{"formula": "Zr5Ti4Ir4", "sg": "I4/m", "case": "(110) surface, 7.5 Å film", "xc": "DFT (r2SCAN)", "mean distance to the nearest neighbour [Å]": 2.619, "distance between the film's outermost nuclei [Å]": 6.732, "shortest distance between two atoms [Å]": 2.524}
{"formula": "W2S5O", "sg": "I4/mmm", "xc": "DFT-PBEsol", "volume [Å³/atom]": 22.7}
{"formula": "Al4 As1 In1 P1 Sb3", "sg": "#8", "xc": "hybrid DFT (HSE06)", "volume [Å³/atom]": 26.9}
{"formula": "La3 Mg1 Zn4", "sg": "#166", "xc": "PET-OMat-S (machine-learned potential)", "energy of formation [eV/atom]": -0.29}
{"formula": "Bi2 O1 S2", "sg": "#129", "xc": "HSE06+D3", "remark": "doubtful: differences from other cells or methods may come from unequal k-meshes, smearings or other settings", "calculated widest gap near the Fermi level [eV]": 1.292, "calculated gap between filled and empty levels [eV]": 1.292, "lab value": "band gap 0.99 eV (tetragonal layered, CeOBiS2 type, powder, diffuse reflectance)"}
{"formula": "Ag7 Au2 Pd1 Sn2", "sg": "#8", "xc": "DFT-PBEsol", "calculated band gap [eV]": 0.00}
{"formula": "Bi1 Sb3 Se6(010) slab", "sg": "#11", "case": "8.0 Å slab", "xc": "DFT-PBEsol", "electron affinity [eV]": 4.32}
{"formula": "Pd1 S2 V1", "sg": "#187", "xc": "PET-OMAD-S (machine-learned potential)", "remark": "without LO-TO splitting", "top optical phonon [cm-1]": 508}
{"formula": "In4AsSb3", "sg": "Pmm2", "case": "neutral H interstitial, 32-atom cell, from the pure elements", "xc": "DFT-PBEsol", "defect formation energy [eV]": 1.24}
{"formula": "Ge1 Si2", "sg": "#10", "case": "P-for-Si substitution (next to 2 Ge and 2 Si), 1/16 substitution", "xc": "PET-OMAD-S (machine-learned potential)", "substitution energy [eV]": 0.25}
{"formula": "Ga2 In2 S1 Se3", "sg": "#156", "case": "Zn-for-In substitution (next to 1 In and 3 S), 1/8 substitution", "xc": "rev-vdW-DF2", "remark": "doubtful", "substitution energy [eV]": 0.36}
{"formula": "Bi1 In2 Mg1", "sg": "#123", "case": "Cd-for-In substitution, 1/16 substitution", "xc": "DFT (r2SCAN)", "substitution energy [eV]": 0.10}
{"formula": "chalcopyrite AgGaS2", "sg": "I-42d", "case": "Sc substituting for Ag, 1 in 16", "xc": "DFT (r2SCAN)", "lattice constant a [Å]": 5.760, "lattice constant c [Å]": 10.45, "mean distance from the doped site to its 4 nearest neighbours [Å]": 2.535, "change in volume per atom [%]": 0.729}
{"formula": "Cd5 S1 Te4(010) slab", "sg": "#8", "case": "6.8 Å slab", "xc": "DFT (LDA)", "ionization energy [eV]": 5.57}
{"formula": "Al4 In1 N6 Sc1", "sg": "#8", "xc": "DFT-PBEsol", "mean distance from Sc to its 4 nearest neighbours [Å]": 2.048, "mean distance from In to its 4 nearest neighbours [Å]": 2.106}
{"formula": "In2 Ni1 Sc2 Sn4(110) slab", "sg": "#65", "case": "12.4 Å slab", "xc": "r²SCAN+rVV10", "remark": "doubtful: it includes the strain energy of another functional's geometry", "surface energy [J/m2]": 1.13}
{"formula": "CaIrO3", "sg": "Pnma", "case": "(001) surface, 10.5 Å film", "xc": "SevenNet-l3i5 (machine-learned potential)", "surface energy [J/m2]": 1.08}
{"formula": "Al6 Cu3 Sr2(10-10) slab", "sg": "#189", "case": "13.4 Å slab", "xc": "DFT (r2SCAN)", "surface energy [J/m2]": 0.91}
{"formula": "WRuB4", "sg": "P-6m2", "case": "(11-20) surface, 7.3 Å film", "xc": "DFT (r2SCAN)", "surface energy [J/m2]": 3.23}
{"formula": "Sr4Se3Te", "sg": "I4/mmm", "xc": "DFT (r2SCAN)", "energy of formation [eV/atom]": -2.27}
{"formula": "ThCr2Si2-type NpCo2Si2", "case": "As-for-Si substitution, 1/10 substitution", "xc": "vdW-DF2", "remark": "not the ground state; doubtful: it includes the strain energy of another functional's geometry", "substitution energy [eV]": 0.37}
{"formula": "Al1 Cu3(11-20) slab", "sg": "#156", "case": "4.0 Å slab", "xc": "rev-vdW-DF2", "density of states within about 0.2 eV of the Fermi level [states/eV per atom]": 0.492}
{"formula": "Cu1 Pd2 Pt3", "sg": "#164", "xc": "DFT-PBEsol", "volume [Å³/atom]": 14.3}
{"formula": "Ag1 Au1 S2(010) slab", "sg": "#12", "case": "5.4 Å slab", "xc": "DFT (r2SCAN)", "work function [eV]": 5.43}
{"formula": "body-centered tetragonal tin(101) slab", "sg": "#139", "case": "7.7 Å slab", "xc": "WC", "work function [eV]": 3.90, "lab value": "Sn (I41/amd): work function 4.28 eV (photoelectric)"}
{"formula": "TiRu2NiAl2", "sg": "P4mm", "xc": "r²SCAN+SOC", "density of states within about 0.4 eV of the Fermi level [states/eV per atom]": 0.386}
{"formula": "TiRuZn", "sg": "I4mm", "case": "neutral Zn vacancy, 27-atom cell", "xc": "TM", "calculated gap between filled and empty levels [eV]": 0.000}
{"formula": "Cu2 Se1 Te1", "sg": "#122", "xc": "DFT (r2SCAN)", "energy of formation [eV/atom]": -0.13}
{"formula": "Hg5 S2 Se3", "sg": "#8", "xc": "Stillinger-Weber (force field)", "shear modulus (Hill average) [GPa]": 20.75, "Young's modulus (Hill average) [GPa]": 55.60, "highest zone-centre vibration of the computed cell [cm⁻¹]": 340.4, "Poisson's ratio (Hill average)": 0.340, "longitudinal speed of sound in a polycrystal [km/s]": 3.256, "transverse speed of sound in a polycrystal [km/s]": 1.605}
{"formula": "MgLaNi2Si2", "sg": "C2/m", "case": "Zn substituting for Ni, 1 in 8", "xc": "HSEsol", "density of states within about 0.4 eV of the Fermi level [states/eV per atom]": 0.428}
{"formula": "Ba1 Pt2 Sb2(110) slab", "sg": "#12", "case": "14.3 Å slab", "xc": "DFT-PBEsol", "work function [eV]": 3.87}
{"formula": "Cd1 Se1 Te1 Zn1(010) slab", "sg": "#9", "case": "4.3 Å slab", "xc": "optB88-vdW", "ionization energy [eV]": 5.80}